First-principles data

[r2SCAN meta-GGA] NaZnAs (space group P63/mmc): volume = 21.7 Å^3/atom
[r2SCAN meta-GGA] intermetallic PtAu7In2 (space group Cmmm): crystal density = 16.79 g/cm3, energy relative to the most stable decomposition products = 35 meV per atom, cohesive energy (E_coh) = 3.59 eV/atom, total DOS at the Fermi energy = 0.30 per eV per atom
[r2SCAN meta-GGA] nickel lead arsenide (Ni3Pb2As2) (space group R-3m): total magnetic moment per atom = 0.00 μ_B/atom
[r2SCAN+U] cobalt iron gallium oxide (Co3Fe6Ga3O16) (space group R3m): volume = 10.7 Å^3/atom
[HSE06 hybrid DFT] Be3H4ClF (space group P1): computed minimum direct band gap = 6.99 eV, crystal density = 1.26 g/cm3
[G0W0 from r2SCAN] magnesium aluminum sulfide (MgAl2S4) (space group Pc), start: r²SCAN: smallest direct quasiparticle gap from G0W0 on top of r2SCAN = 5.80 eV, energy difference between the lowest direct and fundamental quasiparticle gaps (G₀W₀, r²SCAN starting point) = 0.00 eV; vs expt.: MgAl2S4 (Pnma): band gap 4.14 eV (single crystal, 300 K, optical energy gap)
[r2SCAN meta-GGA] intermetallic LiGdPb (space group P63mc): crystal density = 8.40 g/cm3, energy relative to the most stable decomposition products = -74 meV per atom, cohesive energy (E_coh) = 3.44 eV/atom, total DOS at the Fermi energy = 0.13 per eV per atom
[HSE06 hybrid DFT] Ba3Dy4O9 (space group R32): formation enthalpy = -3.28 eV/atom
[r2SCAN+rVV10] Cs2MgCo2Se4 (space group P42/nnm): computed energy band gap = 1.05 eV
[DFT (PBE)] calcium europium telluride (CaEuTe2) (space group Pnma): maximum magnetic moment on an individual atom = 6.86 Bohr magnetons, spontaneous magnetization = 0.60 T, magnitude of the spin polarization at the Fermi level = 100 %, min(E_non-FM) − EFM = 3 meV per magnetic atom
[r2SCAN+rVV10] tantalum vanadium oxide (Ta2VO6) (space group P42/mnm): crystal density = 8.21 g/cm3
[optB86b-vdW] PaSe2Cl (space group Pm): crystal density = 6.99 g/cm3, energy relative to the most stable decomposition products = 42 meV per atom
[r2SCAN meta-GGA] rubidium chromium chloride (Rb2CrCl4) (space group I4/mmm): maximum magnetic moment on an individual atom = 3.50 Bohr magnetons, spontaneous magnetization = 0.23 T, min(E_non-FM) − EFM = 0.0 meV per magnetic atom; vs expt.: ordered moment 3.8 μB (K2NiF4 type, for Cr, 4.3 K, neutron scattering); Rb2CrCl4 (phase not stated): saturation magnetisation 0.227 T
[DFT (PBE)] Nowotny phase Mo5Si3C: total magnetic moment per atom = 0.00 μ_B/atom
[r2SCAN meta-GGA] HB3O5 (space group P21): formation enthalpy = -2.22 eV/atom
[r2SCAN+rVV10] strontium copper iron oxide (Sr4Cu2Fe2O9) (space group P4/mmm): formation enthalpy = -2.18 eV/atom